Compound  Space group  System  Theory  Remark  Result  experiment
tetragonal lanthanum ruthenium boride LaRu4B4(110)  P42/n  -  DFT (r2SCAN)  -  work function Φ 2.8 eV  -
tetragonal AgCu2SbSe4  I-4  -  r²SCAN+rVV10  -  B_0 63 GPa  -
orthorhombic Pd4GeSb(001)  Pnma  -  DFT (r2SCAN)  -  work function Φ 4.7 eV  -
monoclinic ordered TiGe0.0625Si1.9375  C2  -  DFT (r2SCAN)  -  B_0 148 GPa  -
orthorhombic intermetallic Dy3Ni3Ga8  Immm  -  DFT (r2SCAN)  -  average volume per atom 17 A^3/atom  -
hexagonal intermetallic Y3Pd2Ag3(11-21)  P-62m  -  r²SCAN+rVV10  -  surface formation energy 1.2 J m-2  -
rhombohedral erbium bismuth oxide ErBiO3(11-20)  R3c  -  DFT (r2SCAN)  on (11−20), O next to Bi and Er, H to O  dissociative chemisorption energy of H2O with fragments on neighbouring sites at the r²SCAN level -1.61 eV  -
HoAgTe2  P-421m  -  a search for surface states (r²SCAN+rVV10)  4f levels left out  calculated surface electronic gap from a semilocal exchange-correlation functional 1.05 eV  -
B2 NiAl  Pm-3m  (110) surface  DFT (r2SCAN)  -  oxygen adsorption energy calculated with the r²SCAN functional -0.683 eV  -
monoclinic Sc6Te2Se(101)  C2/m  -  r²SCAN+rVV10  -  work function Φ 3.1 eV  -
tetragonal Ba6Al2O8(O2)  I4/m  -  DFT (r2SCAN)  -  total magnetic moment per atom 0.0 μB/atom  -
monoclinic MgTeO4  P2/c  -  DD-RSH-CAM with spin-orbit coupling  -  calculated band-gap energy 5.3 eV  -
hexagonal holmium antimonide Ho5Sb3  P63/mcm  -  DFT (r2SCAN)  -  B_0 74 GPa  -
CaRh2B2  Fddd  (111) surface  RPA, on RPBE's structures  -  OH adsorption energy E_ads calculated within the random-phase approximation (RPA) -1.25 eV; oxygen adsorption energy in the random phase approximation -1.99 eV; RPA relative adsorption energy E_ad(O) − E_ad(OH) -0.73 eV  -
tetragonal yttrium nickel gallium germanide Y2Ni4GaGe3  P4mm  -  r²SCAN+rVV10  -  shear modulus G 54 GPa; elastic modulus (E) 142 GPa  -
tetragonal ordered Ga0.5Al0.5P  P-4m2  -  DFT (r2SCAN)  -  formation energy -0.6 eV per atom  -
hexagonal zirconium antimonide ZrSb  P63/mmc  -  DFT (r2SCAN)  -  shear modulus G 49 GPa; elastic modulus (E) 126 GPa  -
tetragonal Li2MgGeTe4  I-42m  neutral Te monovacancy, Te-rich  DFT (r2SCAN)  -  E_f 1.7 eV  -
monoclinic SrTiGeO5  P21/c  -  r²SCAN+rVV10  -  average volume per atom 13 A^3/atom  volume = 12.75 Å³/atom (diffraction)
Cu2ZnSiTe3S  Cm  Sb on Si's site  the study of a defect (r²SCAN, along one configuration coordinate)  -  FWHM of the defect emission band at 300 K 0.27 eV; total Huang-Rhys (HR) factor of the defect centre 12.4  -
hexagonal chromium molybdenum sulfide CrMo7S16  P-6m2  -  r²SCAN+rVV10  -  formation energy -0.9 eV per atom  -
monoclinic monocalcium aluminate (CaAl2O4)  P21/m  -  G0W0 with the Bethe-Salpeter equation (from r²SCAN)  -  calculated optical energy gap from BSE on top of G0W0 7.50 eV; G0W0-BSE energy of the first direct exciton 7.50 eV; calculated excitonic binding energy entering the optical bandgap 0.73 eV  -
tetragonal strontium nickel tantalum oxide Sr2NiTaO6  I4/m  -  DFT (r2SCAN)  -  theoretical density 7.07 g/cm³; E_compound − E_competing phases 28 meV/atom; cohesive energy of the solid 6.07 eV per atom; DOS at the Fermi level 0.08 per eV per atom  -
CuMg2AlSe4  I-42m  (110) surface  r²SCAN+rVV10  -  surface formation energy 0.6 J m-2  -
tetragonal magnesium silicide Mg3Si2  P4/mbm  -  DFT (r2SCAN)  -  minimum anti-site pair energy 1.83 eV  -
Cu3SbTe4  I-42m  -  HSE06+D3  -  theoretical density 6.44 g/cm³; E_compound − E_competing phases 55 meV/atom  -
tetragonal CuGa3P2Se2  P-4m2  -  hybrid DFT (HSE06)  -  calculated band-gap energy 1.6 eV  -
Cu10Sn3  P63/m  -  DFT (r2SCAN)  -  shear modulus G 47 GPa; elastic modulus (E) 126 GPa  -
orthorhombic intermetallic LaPd2Cu  Pnma  -  DFT (r2SCAN)  -  shear modulus G 31 GPa; elastic modulus (E) 85 GPa  -
monoclinic magnesium indium ruthenium fluoride Mg8In7RuF40(40-1)  C2  -  DFT (r2SCAN)  -  surface formation energy 0.6 J m-2  -
monoclinic iron germanide Fe7Ge3  C2/m  -  DFT (r2SCAN)  -  theoretical density 8.05 g/cm³; E_compound − E_competing phases 61 meV/atom; cohesive energy of the solid 4.44 eV per atom; DOS at the Fermi level 0.51 per eV per atom  -
2H-WSe2  P63/mmc  -  optB88-vdW  -  theoretical density 8.93 g/cm³; E_compound − E_competing phases -544 meV/atom  density = 9.4 g/cm³ (2H)